We ran DFT (PBEsol) on orthorhombic FePI (Pmn2₁) and found that its unit cell dimension a is 3.540 Å, its unit-cell edge length b is 5.046 Å and its c is 5.833 Å.
When oxygen-site nitrogen in cubic zirconium oxysulfide (25% N-doped) is calculated with DFT-LDA, the unit cell dimension a is 5.648 Å, the average distance from the dopant site to its 3 nearest neighbors is 2.062 Å and the relative variation of the volume per atom is 0.243 %.
When tetragonal PdTl₂Cl₄ (P4/mmm) is calculated with DFT (PBE), the unit cell dimension a is 7.255 Å and the c is 4.326 Å. In the lab, PdTl2Cl4 (P4/mmm) shows a = 7.163, c = 4.282 Å (diffraction).
We ran DFT (PBE) on Co (I4/mmm) (under +2.4% of biaxial strain in the (001) plane) and found that its unit cell dimension a is 2.555 Å and its c is 3.410 Å. Experiment gives Co (bct (tetragonally distorted bcc), I4/mmm) a = 2.87, c = 2.792 Å (pseudomorphic strained film on Fe(001), up to 15 A thick, quantitative LEED).
We ran PBE+D3(BJ) on bismuth-site lead in rhombohedral BiSbSTe₂ (R3m) (14.3% Pb-doped) and found that its unit cell dimension a is 4.191 Å, its c is 29.18 Å, its average distance from the dopant site to its 3 nearest neighbors is 2.874 Å and its relative variation of the volume per atom is 0.188 %.
When Hf2SnSiO8 (I-4m2) is calculated with DFT (PBE), the unit cell dimension a is 6.747 Å and the c is 6.417 Å.
When sulfur-site arsenic in monoclinic Ag₂BaS₂ (C2/m) (biaxial ε_∥ = -3% on (101̄0), 12.5% As) is calculated with DFT (PBEsol), the unit cell dimension a is 7.723 Å, the unit-cell edge length b is 4.185 Å, the c is 6.933 Å, the average distance from the dopant site to its 4 nearest neighbors is 2.569 Å and the relative variation of the volume per atom is 0.791 %.
We ran DFT (PBEsol) on monoclinic Sb₄AsPS₄ (Cm) and found that its unit cell dimension a is 10.51 Å, its unit-cell edge length b is 3.925 Å and its c is 12.11 Å.
We ran DFT (PBE) on a sheet of Pb₃Si₂C₃ and found that its unit cell dimension a is 3.283 Å and its height difference Δz between the highest and lowest atoms is 12.02 Å.
When germanium-site carbon (next to 1 Si and 3 Sn) in rhombohedral ordered Sn₀.₂₅Si₀.₂₅Ge₀.₅ (R3m) (25% C-doped) is calculated with DFT (PBEsol), the unit cell dimension a is 3.908 Å, the c is 38.92 Å, the average distance from the dopant site to its 4 nearest neighbors is 2.230 Å and the relative variation of the volume per atom is -13.42 %.
We ran DFT (PBEsol) on tetragonal ordered Zr₀.₅Ti₀.₅N (P4/mmm) and found that its unit cell dimension a is 3.120 Å and its c is 4.394 Å.
When niobium-site yttrium (site 2 of 3) in trigonal NbSiC₂ (P3m1) (substitution level 1/9) is calculated with DFT (PBEsol), the unit cell dimension a is 3.232 Å, the c is 16.35 Å, the average distance from the dopant site to its 4 nearest neighbors is 2.370 Å and the relative variation of the volume per atom is 1.550 %.
When rhombohedral SnAu₅ (R32) is calculated with DFT (PBEsol), the unit cell dimension a is 5.079 Å and the c is 14.39 Å. In the lab, it shows a = 5.092, c = 14.333 Å (diffraction).
When barium-site cesium in hexagonal Ba₂Ag₂PBi (P6̄m2) (5.56% Cs-doped) is calculated with DFT (PBEsol), the unit cell dimension a is 4.695 Å, the c is 9.091 Å, the average distance from the dopant site to its 12 nearest neighbors is 3.622 Å and the relative variation of the volume per atom is 0.967 %.
When cadmium-site antimony in monoclinic ordered Mg₀.₅Cd₀.₅Cl₂ (C2/m) (substitution level 1/6) is calculated with PBE+D3(BJ), the unit cell dimension a is 11.84 Å, the unit-cell edge length b is 3.723 Å, the c is 6.669 Å, the average distance from the dopant site to its 6 nearest neighbors is 2.833 Å and the relative variation of the volume per atom is 1.828 %.
We ran DFT (PBEsol) on Ge substituting for B in ScBS3 (I-4m2) (1 in 5) and found that its unit cell dimension a is 3.427 Å, its c is 14.91 Å, its average distance from the dopant site to its 4 nearest neighbors is 2.332 Å and its relative variation of the volume per atom is 3.396 %.